With r²SCAN, we obtain for GeSn3TeSe3 (Amm2) a mass per unit volume of 5.886 g/cm³, a nearest-neighbor distance averaged over all atoms of 2.821 Å, an a-axis length of 4.197 Å, a unit cell dimension b of 12.09 Å, a length of lattice vector c of 8.820 Å and an average distance from the Ge site to its 6 nearest neighbors of 2.993 Å.
Calculations on MgHg3S3Te (P3m1) with PET-OMat-S (machine-learned potential) yield a min. optical phonon freq. at Γ (imag. as negative) of 13.24 cm⁻¹.
With r²SCAN, we obtain for V2Pd3 (I4/mmm) an a-axis length of 2.702 Å, a length of lattice vector c of 19.36 Å, a mass per unit volume of 9.897 g/cm³ and a nearest-neighbor distance averaged over all atoms of 2.661 Å.
With MACE-MPA-0 (machine-learned potential), we obtain for V3WFe2 (P4/mmm) a cell volume per atom of 13.1 Å³ per atom.
Calculations on CdSiO3 (Pmma) with SOGGA (remark: doubtful) yield a hole eff. mass (directional harmonic avg.) of 2.736 m_0.
With OFR2, we obtain for Ca2TiRh3 (R-3m) a mean density of states in a window of roughly ±0.2 eV centred on E_F of 0.803 states/eV per atom.
With WC, we obtain for Cd3LaZr2 (P4/mmm) a mean density of states in a window of roughly ±0.2 eV centred on E_F of 1.047 states/eV per atom.
Calculations on Mg6O5Se (C2/m) with PBEsol (remark: doubtful) yield a hole eff. mass (directional harmonic avg.) of 0.696 m_0.
With optB86b-vdW+U, we obtain for LaScSb (I4/mmm) a mean density of states in a window of roughly ±0.2 eV centred on E_F of 1.470 states/eV per atom.
With PET-OMat-S (machine-learned potential), we obtain for Ti2Ta2CoAl7 (Imm2) a Voigt–Reuss–Hill shear modulus of 71.13 GPa, an aggregate Young's modulus Y (VRH) of 179.6 GPa, a polycrystalline Poisson's ratio ν (Hill average) of 0.263, a longitudinal acoustic velocity (polycrystalline average) of 5.928 km s⁻¹, a speed of sound (shear waves, polycrystal) of 3.362 km s⁻¹ and a Debye temperature from elastic constants of 446.3 K.
Calculations on CoPt2Ni8 (C2/m) with PBEsol+SOC yield a mean density of states in a window of roughly ±0.4 eV centred on E_F of 1.407 states/eV per atom, a maximum spin magnetic moment on a single atom of 1.839 μB and a maximum magnitude of the site-projected orbital moment of 0.084 μB.
Calculations on Ni2CuGa (P4/mmm) with r²SCAN yield an E_form of -0.27 eV per atom.
With PBEsol, we obtain for stannite-type Cu2MnSnS4 (-0.5% strain applied along the [001] axis) an a-axis length of 5.429 Å, a length of lattice vector c of 10.63 Å, a mass per unit volume of 4.547 g/cm³, a nearest-neighbor distance averaged over all atoms of 2.305 Å, a minimum first-shell distance around Cu of 2.274 Å and a longest Cu–X distance (X = first-shell neighbor) of 2.274 Å. Measurements on unstrained Cu2MnSnS4 (I-42m) find a = 5.52, c = 10.812 Å (295 K, powder XRD). Measurements on unstrained Cu2MnSnS4 (tetragonal, I-42m) find a density of 4.32 g/cm³ (X-ray density).
With r²SCAN, we obtain for Ru2Co4Cu (R3m) (remark: doubtful: it includes the strain energy of another functional's geometry) an E_form of 0.19 eV per atom.
Calculations on Mg2SnCdSe4 (C2/m) ((010) plane strained biaxially by +1.5%) with GW (G₀W₀@PBEsol) yield a calculated bandgap of 0.72 eV.
Calculations on CoAu2Ni2 (I4mm) with HSE06 yield a mean density of states in a window of roughly ±0.2 eV centred on E_F of 0.221 states/eV per atom, a near-E_F spin polarization of -19.92 % and a maximum spin magnetic moment on a single atom of 1.910 μB.
With HSE12, we obtain for BaMn2Al2 (I4/mmm) (on the lattice of BaMn2Sn2) a total magnetic moment per atom of 0.00 μ_B/atom.
With PET-MAD-S 1.6 (machine-learned potential), we obtain for FrLiHgSe2 (I-4m2) a cell volume per atom of 30.3 Å³ per atom.
With vdW-DF, we obtain for CrP2 (P-6m2) a min. optical phonon freq. at Γ (imag. as negative) of 283.4 cm⁻¹.
With TPSS, we obtain for CrIr3 (Pm-3m) (-0.75% uniaxial strain along [111]) a mean density of states in a window of roughly ±0.2 eV centred on E_F of 0.702 states/eV per atom, an average Fermi velocity of 5.796 10⁵ m/s, a near-E_F spin polarization of 42.08 %, a maximum spin magnetic moment on a single atom of 1.809 μB, an energy difference ΔE with respect to the unstrained lattice of 1.650 meV atom⁻¹ and a tension-positive uniaxial stress of -5.087 GPa.
With BEEF-vdW, we obtain for Sc4FePd (P4/mmm) (at the lattice parameters of Sc4FeCo) a reflectivity at 589 nm of 48.35 %, a real refractive index (589 nm) of 2.709, a k (589 nm) of 2.688, a real refractive index (193 nm) of 0.861 and a k (193 nm) of 2.117.
With CHGNet 0.3.0 (machine-learned potential), we obtain for Sr2LaWO6 (C2/m) (+0.5% biaxial strain in the (001) plane) a cell volume per atom of 15.6 Å³ per atom.
With r²SCAN, we obtain for Co3Cu2AgSb6 (R-3) (at the lattice parameters of Co3AgPd2Sb6) a mean density of states in a window of roughly ±0.4 eV centred on E_F of 0.591 states/eV per atom.
Calculations on Mg2CdY3Cu3 (Amm2) with PBEsol yield a mean density of states in a window of roughly ±0.2 eV centred on E_F of 0.799 states/eV per atom.